We ran DFT-r2SCAN on Cd2SnTe3 in R3m and found that its net magnetic moment is 0.00 μB per atom. When monoclinic InSc2S4 in C2/m is calculated with Slack's formula on r²SCAN's elastic constants, the lattice thermal conductivity at 300 K by Slack's formula is 6.1 W/(m K). We ran DFT-PBEsol on LiHoMgWN4 in Pc and found that its density is 6.84 g/cm³ and its energy above competing phases is 61 meV/atom. We ran DFT-r2SCAN on rhombohedral Ga5PtCo4 in R-3m and found that its volume is 13.2 Å³ per atom. We ran DFT-HSE06 on orthorhombic aluminum phosphide in Iba2 and found that its calculated least direct gap is 2.73 eV. Measurements on AlP (F-43m) find a smallest direct gap of 3.62 eV. We ran r²SCAN+rVV10 on rhombohedral Dy6H8S5 in R-3m and found that its formation energy is -1.61 eV per atom. We ran G0W0 from r²SCAN on orthorhombic Hf2BN in Cmcm and found that its lifetime of electrons at 2 eV by G0W0 is 6.8 fs, its inelastic mean free path of electrons at 2 eV by G0W0 is 4.4 nm, its inelastic mean free path of electrons at 5 eV by G0W0 is 0.9 nm, its lifetime of holes at 2 eV by G0W0 is 9.5 fs and its inelastic mean free path of holes at 2 eV by G0W0 is 3.3 nm. We ran DFT-r2SCAN on tetragonal CuCo4Nb3Ti2Si5 in I-4m2 and found that its density is 6.19 g/cm³, its energy above competing phases is 79 meV/atom and its cohesive energy is 5.59 eV/atom. We ran DFT-r2SCAN on rhombohedral ScSbSe3 in R3m and found that its volume is 26.4 Å³ per atom. We ran DFT-r2SCAN on scheelite-type hafnium silicate in I41/a and found that its density is 7.71 g/cm³, its energy above competing phases is 71 meV/atom and its cohesive energy is 7.11 eV/atom. Experiment gives it a density of 7.76 g/cm³ (scheelite type). When hexagonal Bi2AlRh3 in P63/mcm (spin-orbit: if heavy) is calculated with Ziman's formula (on r²SCAN's electron-phonon coupling, with PBEsol's spin-orbit correction), the rise of the phonon-limited resistivity with temperature at 300 K in r2SCAN, with any correction for spin-orbit coupling is 0.347 % per K. When the monoclinic MoB2O6(100) surface in C2 is calculated with DFT-r2SCAN, the surface energy is 1.15 J/m². When TiTa3 in Pm-3n is calculated with DFT-r2SCAN, the shear modulus is 45 GPa and the Young's modulus is 124 GPa. We ran r²SCAN+rVV10 on tetragonal SnHgK2Te4 in I-42m and found that its bulk modulus is 21 GPa. When tetragonal AlLi2BS4 in I-4 is calculated with DFT-r2SCAN, the density is 2.15 g/cm³, the energy above competing phases is 28 meV/atom and the cohesive energy is 4.26 eV/atom. When BaPd in Cmcm is calculated with DFT-r2SCAN, the ratio of the second-greatest to the greatest of the three principal plasma energies is 0.71, the share of sunlight that a flat surface absorbs is 53 %, the transmittance of daylight through a film 10 nm thick is 38 %, the plasmonic quality −ε1/ε2 at 633 nm is 0.00, the reflectance at 633 nm is 42 % and the contrast of the reflectance between polarisations at 633 nm is 15 points. When triclinic Tl4Si2Te5Se in P-1 is calculated with r²SCAN+rVV10, the calculated least direct gap is 0.93 eV. We ran DFT-r2SCAN on hexagonal Hg3Ag in P-6m2 and found that its formation energy is 0.06 eV per atom. We ran Boltzmann equation in r²SCAN+U on Tm9Cr3Sb4O28 in P2 (temperature: 300) (remark: without scattering by spins) and found that its mean lattice thermal conductivity in r2SCAN+U at 300 K is 1.58 W/(m K), its lattice thermal conductivity in its worst direction at 300 K by the Boltzmann equation in r2SCAN+U is 1.27 W/(m K) and its ratio of the best direction's lattice thermal conductivity to the worst's at 300 K by the Boltzmann equation in r2SCAN+U is 1.52. We ran DFT-HSE06 on π-SnSe in P213 and found that its calculated least direct gap is 1.68 eV and its calculated band gap with spin-orbit coupling is 1.61 eV. Experiment gives SnSe (Pnma) a smallest direct gap of 1.3 eV (bulk). Experiment gives SnSe (cubic pi-SnS type, 64 atoms per cell, P213) a band gap of 1.28 eV (nanostructure, UV-vis-NIR absorption). We ran Eliashberg theory (on r²SCAN's linear response, with PBEsol's spin-orbit correction) on tetragonal Nb5Hf2Te2 in I4/mmm (spin-orbit: if heavy) and found that its coherence length without defects in r2SCAN, with any correction for spin-orbit coupling is 116 nm, its spread of the superconducting gap over the Fermi surface in r2SCAN, with any correction for spin-orbit coupling is 75 % and its product of λ and the phonons' mean square energy in r2SCAN, with any correction for spin-orbit coupling is 182 meV². When cubic InNiNb6 in Pm-3 is calculated with DFT-r2SCAN, the density is 8.67 g/cm³, the energy above competing phases is 91 meV/atom, the cohesive energy is 5.72 eV/atom and the states at Fermi level is 1.08 per eV per atom. When monoclinic In2Cs2As3 in C2/m is calculated with DFT-r2SCAN, the formation energy is -0.50 eV per atom. We ran vdW-DF3-opt2 on tetragonal Bi3Li4 in I4/mmm and found that its volume is 23.9 Å³ per atom. We ran r²SCAN+rVV10 on orthorhombic Zr4Mg3N7 in Cmmm and found that its formation energy is -1.73 eV per atom. When trigonal Ga2PTe in P-3m1 is calculated with DFT-r2SCAN, the formation energy is -0.43 eV per atom. When trigonal Cs3H2I in P-3m1 is calculated with DFT-HSE06, the calculated band gap is 3.64 eV. We ran DFT-r2SCAN on cubic Mg4GeP4 in P-43m and found that its formation energy is -0.33 eV per atom. We ran r²SCAN+U on perovskite-type copper(II) tantalate in Pmmm and found that its volume is 11.8 Å³ per atom. We ran r²SCAN+U on monoclinic V2Hf2O9 in C2/m and found that its formation energy is -3.05 eV per atom. We ran r²SCAN+U on tetragonal MgCu2O4 in I41/amd and found that its share of the heat-carrying phonons' scattering that is by four-phonon collisions at 300 K by the Boltzmann equation in r2SCAN+U is 5.8 %. When the monoclinic Pt2LaCa7(11-1) surface in C2/m is calculated with DFT-r2SCAN, the work function is 2.67 eV.